Simulation summary

Crystal	Space group	System	Method	Remark	Calculated energy gap [eV]	experimental value
Ti3Cu4Ge2	P-62m, No. 189	-	r2SCAN	-	0.00	-
Ta2Os	P-3m1, No. 164	-	LDA	-	0.00	-
Sn2SiC	P3m1	-	HSE06	-	0.00	-
GeSi5C6	Pmm2, No. 25	-	PBEsol	-	1.19	-
Ni4Au	R-3m, No. 166	-	HSEsol	doubtful: the cell isn't fully relaxed	0.00	-
HfTiNb6	Cmmm, No. 65	-	HSE06	-	0.00	-
ZrNbC	P-62m	on the lattice of ZrWC	HSE06	-	0.00	-
CaLa2Al2	Cmmm, No. 65	-	HISS	-	0.00	-
Ga3AlBAs5	R3m, No. 160	-	r2SCAN+SOC	-	0.18	-
TlLaSTe	R3m, No. 160	-	PBEsol	-	1.31	-
HfGeO4	I41/a	+2.4% uniaxial strain along [100]	MN15	-	8.07	-
AuSbO4	C2/c	-	r2SCAN	-	2.32	-
MgTiRuIr	F-43m, No. 216	+2% biaxial (111) strain at constant perpendicular cell length	HSE06	-	0.00	-
TiAlMoNi	Cmm2	-	HSE06	-	0.00	-
MoRu	P4/nmm	-	HSE06	-	0.00	Mo0.5Ru0.5 (alloy): band gap = 0 eV (a metal, no gap)
InNbO4	P2/c	-	N12	-	3.23	-
calcium orthostannate	Pbam, No. 55	P = 9 GPa	RS-DDH	-	5.68	Ca2SnO4 (Pbam) at ambient pressure: band gap = 5.05 eV
TlErTe2	R-3m, No. 166	-	r2SCAN	not the ground state; doubtful: the cell isn't fully relaxed	0.00	-
Zn6SeSTe4	I222, No. 23	-0.8% equibiaxial strain in (010)	HSE06	-	1.21	-
IrAg2In3	P2/m, No. 10	-	HSE06	-	0.00	-
HfZrO4	Pc	+1% biaxial strain in the (001) plane, other dimensions held	SCAN	-	4.35	-
BrI	Cmcm, No. 63	-	TASK	-	1.32	-
AuCuGa4	P4/mmm, No. 123	-	HSE06	-	0.00	-
magnesium germanium nitride	P63/mmc, No. 194	at the lattice parameters of FeGeN2	HSE06	-	0.00	MgGeN2 (Pna21): band gap = 4.28 eV (film, optical transmittance)
LaIrSn3	I4mm, No. 107	-	HSE06	-	0.00	-
AlInN2	Pmc21, No. 26	-	HSE06	-	2.52	Al0.5In0.5N (alloy, wurtzite, P63mc): optical gap = 2.56 eV (film, sputtered on sapphire, degenerate n-type 10^20-10^21 cm-3, Burstein-Moss shifted)
Ta4W3	P6/mmm, No. 191	-	HSE06	-	0.00	-
K2TeBr3Cl3	Cm	-	HSE12	-	3.42	-
GaAl2P3	Imm2, No. 44	-2% axial strain in the [100] direction	LDA	-	1.35	-
Au2CdGeSe2Te2	Fmm2, No. 42	at the lattice parameters of Ag2CdGeSe2Te2	PBEsol	-	0.00	-
B3 aluminum antimonide	-	-	RS-DDH	-	1.65	band gap = 1.6 eV
wurtzite magnesium telluride	-	-0.75% equibiaxial strain in (0001)	HSE06	-	3.32	unstrained MgTe (β, wurtzite, P63mc): band gap = 3.49 eV (direct)